gamma-indium monoselenide (R3m) ([1-100]–[11-20] shear strain: +1.12%) was studied in LDA (VWN), where its calculated minimum direct band gap equals 0.248 eV. Measurements on unstrained InSe (rhombohedral, R3m) find a smallest direct gap of 1.35 eV.
Within rev-vdW-DF2+SOC, Cu3AsTe4 (I-42m) is found to have a calculated band-gap energy of 0.00 eV.
nickel oxide (NiO) (R-3m) was studied in PBEsol+SOC, where its largest atomic spin magnetic moment equals 1.260 μB and its magnitude of the largest atomic orbital magnetic moment equals 0.121 μB. Measurements on it find an ordered moment of 2 μB (rhombohedral, for Ni, neutron diffraction).
TaW2VP4 (P-6m2) was studied in r2SCAN+SOC, where its E_form equals -0.68 eV atom⁻¹.
Zr4Ag (I4/mmm) was studied in BLYP, where its atomic volume equals 22.9 Å³/atom.
SnGe2N4 (Imma) (+1% equibiaxial strain in (010)) was studied in PBEsol, where its atomic volume equals 11.2 Å³/atom.
magnesium metastannate (MgSnO3) (P2_1/m) was studied in optB88-vdW, where its calculated minimum direct band gap equals 1.581 eV.
BaSrTa2O6 (P4/mmm) (+2.4% shear strain between [001] and [110]) was studied in r2SCAN, where its mean nearest-neighbour distance equals 2.186 Å, its shortest Ba–X distance (X in the first shell) equals 2.872 Å and its maximum first-shell bond length around barium equals 2.932 Å.
Within PBEsol, GaAl2N3 (Imm2) is found to have a polycrystalline shear modulus in the Voigt-Reuss-Hill approximation of 114.8 GPa, an E_Hill of 288.4 GPa, a ν_VRH of 0.257, an estimated Vickers hardness (empirical correlation) of 17.33 GPa and a speed of sound (longitudinal, polycrystalline) of 9.072 km s⁻¹.
Within r2SCAN, SnGe5 (Imm2) (under biaxial strain of +4.5% in the (010) plane, other dimensions fixed) (remark: without LO-TO splitting) is found to have an ω_max(Γ) of 256 cm^-1.
HgAl2Se2Te2 (C2) was studied in r2SCAN+rVV10, where its atomic volume equals 28.9 Å³/atom.
Cu3NbS2Te2 (Cmm2) was studied in MS-PBEl, where its calculated band-gap energy equals 1.14 eV.
Within HSE06, Ge2Si (P3m1) (-2.25% equibiaxial strain in (0001)) is found to have a calculated minimum direct band gap of 1.797 eV.
Within PET-OMat-S+D3(BJ) (machine-learned potential), sulfur dioxide (SO2) (P2_12_12_1) (at a pressure of 2 GPa) (remark: without LO-TO splitting) is found to have an ω_max(Γ) of 1247 cm^-1. When SO2 (Aea2) at ambient pressure is measured, the highest zone-centre phonon is 1322 cm⁻¹ (infrared absorption).
Hf4Ta3WSi4 (I-42m) was studied in r2SCAN, where its atomic volume equals 17.4 Å³/atom.
Within PET-OMat-S (machine-learned potential), hexagonal LiZnSb (P63mc) is found to have an E_form of -0.37 eV atom⁻¹.
ordered Zn0.5Cd0.5P2 (Pc) ([010]–[001] shear strain: +1.5%) was studied in r2SCAN+D4, where its calculated band-gap energy equals 1.63 eV.
Within r2SCAN, α-cristobalite aluminum phosphate (remark: without LO-TO splitting) is found to have an ω_max(Γ) of 1222 cm^-1.
ScGe2SbSeS4 (Cm) was studied in PET-OMat-S (machine-learned potential) (remark: doubtful: the cell and its end members may not have kept one structure), where its energy relative to the composition-weighted average of ScGe2SbSe5 and ScGe2SbS5 in their Cm forms equals 4.097 meV per atom.
Within HSE06, ordered Hg0.5Zn0.5Se (P-4m2) (at a pressure of 1.5 GPa) is found to have a calculated minimum direct band gap of 0.959 eV.
Within HSE06, CsYTe2 (P-3m1) is found to have a calculated band-gap energy of 2.09 eV.
antiperovskite Gd3AlC (-1.2% equibiaxial strain in (001)) was studied in PBEsol+U, where its electronic DOS in a window of about ±0.2 eV centered on the Fermi energy equals 0.598 states/eV per atom, its spin polarization near EF equals -24.04 %, its largest atomic spin magnetic moment equals 6.917 μB, its E(ε) − E(0) equals 4.037 meV per atom and its mean in-plane stress (negative in compression) equals -2.219 GPa.
WZ gallium arsenide (under biaxial strain of +3% in the (11-20) plane, other dimensions fixed) was studied in r2SCAN, where its E(ε) − E(0) equals 21.49 meV per atom and its mean in-plane stress (negative in compression) equals 4.716 GPa.
ordered Cd0.75Zn0.25S0.75Te0.25 (P3m1) was studied in PBEsol (remark: without LO-TO splitting), where its ω_max(Γ) equals 315 cm^-1.
Within PBEsol, Mg2HgSeTe2 (Cm) (lattice fixed to that of Cd2HgSeTe2) is found to have a calculated minimum direct band gap of 0.964 eV.
Within PBEsol, ordered Mo0.4W0.6C (Amm2) (remark: without LO-TO splitting) is found to have an ω_max(Γ) of 686 cm^-1.
Ta2Ru2PtCo3 (C2/m) was studied in LDA, where its electronic DOS in a window of about ±0.2 eV centered on the Fermi energy equals 0.970 states/eV per atom.
Within r2SCAN, CaLaRh2 (Fm-3m) is found to have a lattice parameter a of 6.974 Å, a mass density of 7.536 g/cc and a mean nearest-neighbour distance of 3.020 Å.
Within HISS, Mo2NiRh (Cmmm) is found to have an electronic DOS in a window of about ±0.2 eV centered on the Fermi energy of 0.492 states/eV per atom and an avg. Fermi velocity vF of 5.483 10⁵ m/s.
Within vdW-DF3-opt1, ZrMoS4 (Cm) is found to have an atomic volume of 19.2 Å³/atom.
Within PET-OMAD-S (machine-learned potential), MoPt2-type VNi2 (uniaxial strain ε = +2% along [001]) is found to have a softest optical mode frequency at q = 0 (negative if unstable) of 190.7 cm^-1.
CaZnRuSi2 (I-4m2) was studied in PBEsol, where its softest optical mode frequency at q = 0 (negative if unstable) equals 147.5 cm^-1.